{"formula": "LuNiPSi2", "sg": "Cmmm, orthorhombic", "xc": "r2SCAN", "density [g/cm³]": 6.95, "energy above competing phases [meV/atom]": 191, "cohesive energy [eV/atom]": 5.08, "states at Fermi level [per eV per atom]": 0.17}
{"formula": "InNaO2", "sg": "R-3m, rhombohedral", "xc": "r2SCAN", "theoretical least direct gap [eV]": 2.71, "measured": "band gap 3.9 eV (rhombohedral delafossite, powder, diffuse reflectance spectroscopy)"}
{"formula": "Y3InSb4O16", "sg": "P2", "xc": "HSE06", "theoretical band gap [eV]": 4.04}
{"formula": "AlGaLi4Mg2", "sg": "P-4m2, tetragonal", "xc": "PBE", "formation energy [eV per atom]": -0.18}